First-principles data

compound; symmetry; system; observed; theory; result
Li12Fe3Sn(HPO4)4(PO4)4; P-1; -; -; r²SCAN+U; B_0 70 GPa
δ-HfN; -; (100) face; -; BEEF-vdW, on RPBE's structures; adsorption energy ΔE_H calculated with the BEEF-vdW functional -0.44 eV
Fe2O(PO4); C2/c; -; volume 11.10 Å³/atom (diffraction); r²SCAN+U; volume 11.2 Å³/atom
Ti4CuAg; P4/mmm; -; -; r2SCAN; formation enthalpy -0.08 eV atom⁻¹
Ag2HfTe3; C2/m; (20-1) face; -; r²SCAN+rVV10; ionization potential (IP) 5.11 eV
Mg6Ge2Si; Immm; -; -; r2SCAN; B_0 57 GPa
Ta3S2; Aem2; (010) face; -; r2SCAN; workfunction 4.91 eV
m-Co4Al13; C2/m; point defect H_i; -; r2SCAN; "H–host binding energy for a single guest atom -0.44 eV; lattice volume expansion due to a single hydrogen interstitial 1.4 Å^3; change in total magnetic moment of the cell on adding one H atom 0.00 Bohr magnetons"
CsPrZnTe3; Cmcm; -; volume 37.15 Å³/atom (153 K, diffraction); r²SCAN+rVV10; volume 37.5 Å³/atom
Cu2CdSiTe2S2; C2; -; -; r²SCAN+rVV10; total magnetic moment per atom 0.00 μ_B/atom
MnTaO4; P-1; -; -; HSE06; computed energy gap 3.10 eV
La8Sn5Bi; I-4; (121) face; -; r²SCAN+rVV10; specific surface energy 1.06 J/m^2